DFT results

PBE gives Ga2Al4NSb5 [P3m1] (remark: doubtful: it includes the strain energy of another functional's geometry) a formation energy of 0.01 eV/atom. PBEsol predicts that alpha-LiFeO2-type LiInO2 ((001) biaxial strain, ε = -1.5%) has a lattice constant a of 4.274 Å, a lattice constant c of 9.524 Å, a density of 5.870 g/cm³, a mean distance to the nearest neighbour of 2.145 Å, a shortest distance from Li to its first shell of neighbours of 2.145 Å and a longest distance from Li to its first shell of neighbours of 2.562 Å. Experimentally, unstrained LiInO2 (tetragonal α-LiFeO2 structure, I41/amd) has a = 4.3, c = 9.32 Å. PBE0@PBE predicts that Sr2BiNbO6 [Pmm2] has a theoretical smallest direct gap of 3.904 eV. PBE gives Heusler Ru2FeSn an elastic constant C11 of 280.4 GPa, an elastic constant C12 of 151.2 GPa, an elastic constant C44 of 101.9 GPa, a Poisson's ratio (Hill average) of 0.309, a longitudinal speed of sound in a polycrystal of 5.501 km/s and a transverse speed of sound in a polycrystal of 2.890 km/s. RPBE gives C14 Laves phase TiFe2 (-2.4% (0001) biaxial strain, out-of-plane dimension fixed) (remark: doubtful) a density of states within about 0.4 eV of the Fermi level of 1.109 states/eV per atom, a spin polarisation near the Fermi level of -8.88 %, a largest spin moment on one atom of 1.714 μB, an energy relative to the unstrained cell of 16.94 meV/atom and a mean in-plane stress, positive in tension of -8.386 GPa. Experimentally, TiFe2 (P63/mmc) has an ordered moment of 1.4 μB (for Fe, the largest, on the 6h site, at 4 K). PBEsol predicts that Na6GeTe [No. 47] has a density of states within about 0.2 eV of the Fermi level of 0.276 states/eV per atom. SevenNet-0+D3(BJ) (machine-learned potential) gives ordered In0.25Ga0.75Te0.5Se0.5 [No. 156] a lowest optical phonon at the zone centre (negative if imaginary) of 14.95 cm⁻¹. r2SCAN+rVV10 gives MgSnO2 [No. 99] a theoretical band gap of 1.67 eV. PBE gives ordered Sc0.5Al0.5N [No. 156] (remark: doubtful) a mean electron effective mass of 1.25 m_e. LDA predicts that ordered Al0.4Sc0.4In0.2N [No. 12] has a volume of 10.1 Å³/atom. CHGNet 0.3.0+D3(BJ) (machine-learned potential) predicts that GaAl2PAs2 [No. 156] (+2.25% (0001) biaxial strain, out-of-plane dimension fixed) has an energy relative to the unstrained cell of 9.509 meV/atom and a mean in-plane stress, positive in tension of 2.891 GPa. PBEsol gives GdAs2AlO6 [R3] (at 7.5 GPa) a largest spin moment on one atom of 6.768 μB.